Simulation summary

* AlB2-type holmium diboride: PBEsol, harmonic maximum lattice vibrational frequency at the PBEsol level 684 1/cm, most negative phonon frequency (PBEsol, 0 if no imaginary modes) 0 1/cm, PBEsol frequency of the lowest zone-center optical mode (imaginary given as negative) 344 1/cm
* LiZn3BO5 [P21]: DFT-r2SCAN magnetic moment 0.00 μB/atom
* PtAu2Al6 [P-3m1]: DFT-r2SCAN magnetic moment 0.00 μB/atom
* Sc2ZrO5 [P-1]: DFT (LDA) calculated bandgap 3.76 eV
* Hg2SnBr6 [P-1]: r²SCAN+rVV10 V/N 29.7 Å3/atom
* K3LiBe2F8 [P-3m1]: DFT-r2SCAN magnetic moment 0.00 μB/atom
* LiBeB2N3 [Cmcm]: r²SCAN+rVV10 formation energy per atom -1.24 eV per atom
* Li3WO3N [P63mc]: DFT-r2SCAN bulk modulus B 61 GPa, modulus of rigidity (G) 33 GPa, modulus of elasticity 83 GPa
* silver indium ditelluride [Pmc21]: r²SCAN+rVV10 V/N 33.4 Å3/atom; vs lab value: AgInTe2 (I-42d): volume = 33.02 Å³/atom (diffraction)
* indium oxide chloride [Pmmn]: DFT-r2SCAN electron effective mass averaged in the layer plane from r2SCAN 0.32 m_e
* LiBaP [P4/nmm], gap: G0W0, wavelength: 589, thickness: 100: r²SCAN+rVV10 calculated Kane energy EP of the lowest direct interband transition 1.92 eV
* CaLaMg2 [Fm-3m]: DFT-r2SCAN V/N 31.4 Å3/atom
* uranyl oxide [Cmcm]: r²SCAN+rVV10 crystal density 8.30 g/cm^3, ΔE vs. competing phases 101 meV atom⁻¹, atomisation energy per atom 6.78 eV per atom; vs lab value: UO3 (γ, monoclinic): density = 8.01 g/cm³
* CsMnAuTe2 [Cmme]: r²SCAN+rVV10 V/N 33.5 Å3/atom
* LaAcO2Te [I4mm]: DFT-r2SCAN calculated bandgap 2.55 eV
* K2MoO3(TeO3) [R3m]: DFT-HSE06 calculated minimum direct energy gap 4.08 eV
* MgZnF4 [P21/c]: DFT-r2SCAN formation energy per atom -3.21 eV per atom
* BaAuSnBi [Cmcm]: DFT-r2SCAN formation energy per atom -0.67 eV per atom
* ilmenite-type zinc tin trioxide: DFT-HSE06 calculated minimum direct energy gap 3.44 eV; vs lab value: band gap = 3.7 eV (powder, optical absorption)
* HgSn2 [I4/mmm]: r²SCAN+rVV10 calculated bandgap 0.00 eV
* Ti2TcB4 [Imm2]: DFT-r2SCAN minimum over directions of the r2SCAN phonon-limited resistivity ρ at room temperature 25.23 μΩ·cm, resistivity ratio of the least conductive to the most conductive direction at the r2SCAN level 1.31, phonon-limited resistivity at 77 K from the Ziman formula (r2SCAN) 2.98 μΩ·cm, temperature coefficient of the phonon-limited resistivity at room temperature in r2SCAN 0.428 % per K, Drude relaxation time at room temperature 10.6 fs, r2SCAN plasma frequency 3.98 eV
* Na2(BF4)(BH4) [P-42m], gap: G0W0: the Bethe-Salpeter equation (on r²SCAN's bands) BSE binding energy of the lowest singlet exciton 1.639 eV, energy of the first bright exciton relative to the lowest singlet exciton 0.000 meV, energy difference ΔE between the first non-dark singlet state and the lowest singlet state 0.000 meV, total oscillator strength density of the lowest-lying bright exciton 4.62 per nm³, oscillator strength of the first bright exciton along its strongest polarization direction 6.9 per nm³, E(S1) − E(T1) 532.9 meV
* PtTe [P63/mmc]: r²SCAN+rVV10 formation energy per atom -0.18 eV per atom
* AgScSe2 [P63mc]: r²SCAN+rVV10 V/N 23.5 Å3/atom